According to PBE+U, CdMnFe$_{4}$O$_{8}$ (No. 216) has a calculated E$_{g}$ sampled on the k-grid (possibly larger than the full-zone gap, set to 0 when less than 0.1 eV) of 1.67 eV. At the r2SCAN+SOC level, PtPdSi (No. 189) ((0001) biaxial strain, ε = -1.5%) shows a mean atomic volume of 14.3 Å³/atom. At the PET-MAD-S 1.6 (machine-learned potential) level, an ultrathin sheet of NiO$_{2}$ (remark: without LO-TO splitting) shows a highest optical phonon frequency at Γ of 660 cm⁻¹. According to optB88-vdW, Rb$_{2}$ZrWCl$_{6}$ (No. 164) has a mean atomic volume of 25.6 Å³/atom. At the SevenNet-0 (machine-learned potential) level, CrTiZrN$_{3}$ (No. 44) ((001) biaxial strain, ε = -2%) shows a strain energy of 8.968 meV/atom and a mean biaxial stress (tension positive) of -6.668 GPa. According to LDA, hexagonal Pt$_{2}$Si (remark: doubtful: it includes the strain energy of another functional's geometry) has a formation energy from the elements of -0.66 eV/atom. When Pt2Si (I4/mmm) is measured, the formation enthalpy is -190 kJ/mol (298.15 K, calorimetry). According to r²SCAN, NiV$_{2}$ (No. 225) has a lowest q = 0 optical phonon frequency ν$_{opt}$ (minus sign if imaginary) of 222.5 cm⁻¹. According to GGA-PBEsol, W$_{5}$GeSi$_{2}$ (No. 46) ((100) biaxial strain, ε = +1.2%) has a mean atomic volume of 14.7 Å³/atom. According to WC, Cd2Hg5Te7 (R3m) has a formation energy from the elements of -0.20 eV/atom. At the GGA-PBE level, Cr$_{2}$Nb$_{4}$C$_{3}$ (No. 164) (in the Ta$_{2}$Nb$_{4}$C$_{3}$ lattice) shows an average nearest-neighbour interatomic distance of 2.142 Å and an average distance from the Cr site to its 3 nearest neighbors of 2.049 Å. According to HSE06@PBE, CdZnSn$_{2}$O$_{6}$ (No. 146) has a calculated minimum direct band gap of 3.019 eV. At the HSE06@PBE level, wurtzite GaN shows a calculated minimum direct band gap of 3.216 eV. Experiment gives it a band gap of 3.39 eV (2H, 300 K). At the PET-MAD-S 1.6 (machine-learned potential) level, MoTaAs$_{3}$ (No. 12) (under uniaxial strain of -1% in the [100] direction) shows a strain energy of 0.680 meV/atom and an applied uniaxial stress (σ > 0 for tension) of -1.164 GPa. At the EAM (force field) level, omega-phase Ti (+1.6% biaxial strain in (11-20), no Poisson relaxation) shows a strain energy of 6.361 meV/atom and a mean biaxial stress (tension positive) of 3.480 GPa. According to GGA-PBEsol, CoFe (No. 25) ((001) biaxial strain, ε = -3%) has a net magnetization of 2.09 μ_B/atom. When unstrained CoFe (Pm-3m) is measured, the saturation moment per atom is 2.5 μB (0 K). At the GFN1-xTB (tight binding) level, TiO2 (P3121) (+1% uniaxial strain along [11-20], other dimensions held) (remark: doubtful) shows a harmonic average of the effective mass of holes over crystal directions of 2.627 m_e. Experimentally, unstrained TiO2 (anatase, I41/amd) has a hole mass of 0.8 m_e (298 K). At the rev-vdW-DF2 level, hexagonal niobium tungsten telluride (NbWTe4) (P-6m2, No. 187) (biaxial ε∥ = -1%, (0001) plane) shows a mean atomic volume of 25.7 Å³/atom. According to GFN1-xTB (tight binding), W4S7Te (Cm) (-0.8% uniaxial strain along [100]) has a CBM effective mass of 0.78 m_e. According to HSEsol, MnAl$_{2}$Te$_{4}$ (No. 121) (under +3.6% shear between [001] and [100]) has a calculated energy band gap of 1.86 eV. According to AM05, HfSn$_{3}$S$_{8}$ (No. 121) (remark: doubtful: it includes the strain energy of another functional's geometry) has a formation energy from the elements of -0.51 eV/atom. At the MACE-MPA-0 (machine-learned potential) level, MnFe$_{2}$Co (No. 187) shows a VRH shear modulus G of 67.06 GPa, a Hill-averaged Young's modulus of 175.4 GPa, an elastic constant C$_{11}$ of 260.9 GPa, an elastic constant C$_{12}$ of 138.3 GPa, an elastic constant C$_{13}$ of 65.20 GPa and an elastic constant C$_{33}$ of 313.2 GPa. At the GGA-PBEsol level, AgAl (No. 187) (+2% biaxial strain in (0001), no Poisson relaxation) shows an average nearest-neighbour interatomic distance of 2.787 Å, a smallest first-neighbour distance of aluminum of 2.787 Å and a maximum first-shell bond length around aluminum of 2.977 Å. At the SevenNet-0 (machine-learned potential) level, Cs$_{2}$LiCoF$_{6}$ (No. 166) shows a mean atomic volume of 16.1 Å³/atom. According to CHGNet 0.3.0 (machine-learned potential), HgAlO$_{2}$ (No. 166) has a mean atomic volume of 11.8 Å³/atom.